First-principles data

According to r2SCANh, Al1 As3 B3 N1 (space group #38) has a V/N of 13.1 A^3/atom.
At the PBEsol level, Cu1 Rh1 (space group #141) shows a V/N of 12.5 A^3/atom.
According to SevenNet-0 (machine-learned potential), Al2 Ca1 Cu2 (space group #139) has a V/N of 17.9 A^3/atom.
At the PET-OMat-S (machine-learned potential) level, Ba1 O6 W2 (space group #162) shows a V/N of 16.4 A^3/atom.
At the r2SCAN level, Ba1 Bi1 Cu1 Se3 (space group #11) shows a V/N of 28.3 A^3/atom.
Experiment gives YbNi2Sn (Fm-3m) a volume of 16.04 Å³/atom (diffraction). According to PBEsol, YbNi2Sn (space group Pm-3m) has a V/N of 16.5 A^3/atom.
At the LAK level, In1 Pd3 (space group #69) shows a V/N of 17.4 A^3/atom.
In experiments on ZrSe3 (P21/m), the volume is 23.74 Å³/atom (diffraction). At the r2SCAN+rVV10 level, ZrSe3 (zirconium triselenide) (space group #11) shows a V/N of 24.1 A^3/atom.
According to PET-MAD-S 1.6+D3(BJ) (machine-learned potential), Hf1 S1 Te1 (space group #10) has a V/N of 26.4 A^3/atom.
At the r2SCAN level, In3Sb2 (space group P-3m1) shows a V/N of 31.1 A^3/atom.
At the MACE-MPA-0 (machine-learned potential) level, Mn1 Mo1 Ta2 (space group #123) shows a V/N of 15.8 A^3/atom.
At the LDA level, Ag2 Sr2 Zn1 (space group #12) shows a V/N of 24.7 A^3/atom.
At the PET-MAD-S 1.6 (machine-learned potential) level, Sn3Sb2Se6 (space group P-31m) shows a V/N of 28.8 A^3/atom.
According to PBEsol, Fe1 Ni1 Pt1 (space group #5) has a V/N of 12.4 A^3/atom.
At the r2SCAN level, Ag2 Pd3 Sr1 (space group #191) shows a V/N of 19.7 A^3/atom.
At the PBEsol level, Co1 Ru1 Si2 Sr2 (space group #115) shows a V/N of 22.9 A^3/atom.